At the DFT (r2SCAN) level, tetragonal Al8Mn4Zr (I4/mmm) (under an applied pressure of 4 GPa) shows a change in volume of -2.379 %.
According to vdW-DF-cx, rhombohedral GaInO4Zn (R3m) has a volume of 12.0 Å³ per atom.
At the DFT (r2SCAN) level, tetragonal KLaO6Sn2 (P4/mmm) (remark: without LO-TO splitting) shows a highest zone-center phonon frequency of 759 cm⁻¹.
When O2Ti (anatase, I41/amd) is measured, the hole mass is 0.8 m_e (298 K). At the DFT (LDA) level, fluorite O2Ti (Fm-3m) shows a hole mass (harmonic mean over directions) of 0.575 m_e.
At the PET-OMat-S (machine-learned potential) level, cubic CTi (under an applied pressure of 12 GPa) (remark: without LO-TO splitting) shows a highest zone-center phonon frequency of 511 cm⁻¹.
According to DFT-PBEsol, monoclinic Cd4SSeTe2 (Pm) (biaxially strained by +3% in the (001) plane) has an energy relative to the unstrained cell of 10.39 meV/atom and a mean in-plane stress, positive in tension of 1.879 GPa.
In the lab, Mg2Si (Fm-3m) shows a highest zone-centre phonon of 266.9 cm⁻¹ (300 K, infrared-active TO mode). According to AM05, cubic Mg2Si (remark: without LO-TO splitting) has a highest zone-center phonon frequency of 283 cm⁻¹.
According to DFT-PBEsol, a 2D form of AsSeSn has an ionization potential of 5.80 eV.